First-principles data

Within PW91, RuNiSi4 (#166) (at 3 GPa) is found to have a DOS within ~0.2 eV of E_F of 0.344 states/eV per atom. Within SevenNet-0 (machine-learned potential), VZrCN (#160) is found to have a lowest optical phonon frequency at Γ (imaginary shown as negative) of 120.5 cm⁻¹. Within MACE-MPA-0 (machine-learned potential), TaNbC (#164) is found to have a modulus of rigidity (Hill average) of 104.7 GPa, a Young's modulus (Voigt–Reuss–Hill average) of 277.0 GPa, a C11 of 431.8 GPa, a C12 of 165.5 GPa, a C13 of 171.6 GPa and a C33 of 462.1 GPa. TaSiCSn (#160) was studied in rev-vdW-DF2, where its heat of formation equals 0.4 eV/atom. Within HSE, Ba2BiVO6 (#6) is found to have a largest atomic spin magnetic moment of 0.494 μ_B. Within GGA-PBE, NaPO3 (#167) ((0001) biaxial strain, ε = -1.5%) is found to have an average volume per atom of 14 Å³/atom. In the lab, unstrained NaPO3 (P21/c) shows a volume of 13.12 Å³/atom (diffraction). Within r²SCAN, Mg6WTeO12 (#148) (remark: doubtful) is found to have a m_e* of 3.50 m0. Within PET-MAD-S 1.6+D3(BJ) (machine-learned potential), spinel Si3N4 is found to have a Vickers hardness H_V from an empirical formula of 39.65 GPa, an isotropic aggregate V_P of 12.59 km s⁻¹, a shear sound speed (polycrystalline) of 8.021 km s⁻¹ and a θ_D from elastic constants of 1304 K. In the lab, it shows a Vickers hardness of 35 GPa, a longitudinal speed of sound of 12.55 km/s (cubic spinel (gamma), ceramic, Brillouin scattering) and a transverse speed of sound of 7.84 km/s (cubic spinel (gamma), ceramic, Brillouin scattering). In the lab, Si3N4 (amorphous) shows a Debye temperature of 985 K. Bi3AsO7 (#2) was studied in GGA-PBE, where its hole effective mass m_h* harmonically averaged over directions equals 1.912 m0. NiPtAg2Cu4 (#123) ((001) biaxial strain, ε = +1.2%) was studied in r²SCAN, where its DOS within ~0.4 eV of E_F equals 0.404 states/eV per atom. Within GGA-PBE, alpha-Fe (at 2 GPa) is found to have a cell length a of 2.826 Å, a density ρ of 8.218 g/cc, a ⟨d_NN⟩ of 2.447 Å, a smallest first-neighbour distance of iron of 2.447 Å, a largest Fe–ligand distance in the first coordination shell of 2.447 Å and a volume strain ε_V of -1.013 %. Experiment gives Fe (α, Im-3m) at ambient pressure a density of 7.87 g/cm³. Experiment gives Fe (δ (bcc), Im-3m) at ambient pressure a = 2.93 Å (high-temperature phase, X-ray diffraction). cubic GaN ((001) biaxial strain, ε = -1.2%) was studied in DFT-LDA, where its E_strain equals 2.732 meV/atom and its half-trace of the in-plane stress tensor (compression negative) equals -3.334 GPa.